Y<sub>2</sub>CoNi (P4/mmm) was studied in rSCAN, where its near-Fermi-level density of states (DOS, window half-width ≈ 0.2 eV) equals 0.503 states/eV per atom, its average v<sub>F</sub> equals 5.356 10⁵ m/s, its spin polarisation near the Fermi level equals 28.84 % and its maximum spin magnetic moment on a single atom equals 1.419 μB. Within DFT-PBEsol, CoIrNi4Zn2C2 (I4/mmm) is found to have a V/N of 11 Å³ per atom. Within RPA@r2SCAN, LiNbS2 (P-6m2) is found to have an E<sub>f</sub> of -1.5 eV per atom. Within SevenNet-0 (machine-learned potential), Y<sub>4</sub>Hf<sub>3</sub>Zr<sub>3</sub>O<sub>18</sub> (Cm) (external pressure of 5 GPa) is found to have a V/N of 14 Å³ per atom. Within DFT (LDA), strontium hexafluorosilicate (SrSiF<sub>6</sub>) (R-3) is found to have a conduction-band effective mass of 0.53 m₀. Within DFT-PBEsol, TaVPt4Ni2 (C222) is found to have a near-Fermi-level density of states (DOS, window half-width ≈ 0.2 eV) of 0.621 states/eV per atom, a spin polarisation near the Fermi level of 8.68 % and a maximum spin magnetic moment on a single atom of 0.433 μB. Within rSCAN, CrHfCN (R3m) (remark: not the ground state) is found to have a total magnetic moment per atom of 0.7 μB per atom. GdAuGe (P6<sub>3</sub>/mmc) was studied in DFT-PBEsol, where its total magnetic moment per atom equals 2.3 μB per atom. Mg<sub>2</sub>Cd<sub>3</sub>ZnS<sub>6</sub> (P2/m) (-1% uniaxial strain parallel to [001]) was studied in DFT (r2SCAN), where its distance from Cd to its farthest first-shell neighbor equals 2.723 Å and its mean ε<sub>trans</sub> equals 0.175 %. Within hybrid DFT (HSE06), Al$_8$Fe$_4$U (I4/mmm) is found to have a calculated electronic band gap of 0.0 eV. α-nitrogen (Pa-3) (external pressure of 1 GPa) was studied in r2SCAN+D3(BJ) (remark: doubtful: the pseudopotential, basis or grid may have caused an error), where its calculated electronic band gap equals 7.4 eV. In the lab, N2 (Pa-3) shows an optical gap of 8.5 eV (film, 6 K, VUV absorption). Within SOGGA11, Ag<sub>2</sub>Ni (P-3m1) is found to have a C13 of 64.29 GPa, a C33 of 161.8 GPa, a C44 of 27.53 GPa, a Hill-averaged Poisson ratio of 0.345, an aggregate compressional wave velocity V<sub>P</sub> of 3.955 km/s and a v<sub>t</sub> (polycrystal) of 1.926 km/s.